DFT results

Task: estimate the PBEsol ΔSCF, scaled to measurement result for gadolinia (Gd2O3) (space group Ia-3, No. 206) (site: Gd1).
Answer: estimated lowest 4f→5d absorption energy of Ce³⁺ 2.60 eV